First-principles data

Formula, Symmetry, System, experimental value, Method, Remark, Computed band gap [eV]
CdCN2, "I-42d, No. 122", -, -, optB88-vdW, -, 2.35
ordered Zn0.5Hg0.5S, "Pmn2_1, No. 31", +0.75% biaxial strain in the (001) plane, -, TASK, -, 1.74
ordered GeS1.5Te0.5, "P3m1, No. 156", -, -, HSE12s, -, 0.00
ordered Mg0.8Zn0.2Se, "R3m, No. 160", -, -, HSE06 hybrid DFT, -, 3.02
ZnIn2Se4, "P-42m, No. 111", +1% biaxial strain in the (001) plane, "unstrained ZnIn2Se4 (defect chalcopyrite, I-4): band gap 1.82 eV (298 K)", DFT-LDA, -, 0.85
YCo2SiSb, "I4mm, No. 107", -, -, DFT (PBEsol), -, 0.00
ordered Sc0.625Al0.375N, "P4mm, No. 99", -, -, HSE06 hybrid DFT, -, 1.27
Mg3Rh2PtIn3, "P-62m, No. 189", -, -, HSE06 hybrid DFT, -, 0.00
PbAg2Se2, "I4/mmm, No. 139", -, -, HSE12s, -, 0.80
tetragonal Mn3Ge, -, -, "Mn3Ge (phase not stated): band gap 0 eV (a metal, no gap)", N12, not the ground state, 0.00
rutile MgF2, "P4_2/mnm, No. 136", started as rutile, band gap 12.4 eV (reflectance), GW (G₀W₀@r2SCAN), -, 11.91
SrRuP, "P4/nmm, No. 129", -0.8% biaxial strain in the (001) plane, -, HSE06 hybrid DFT, -, 0.00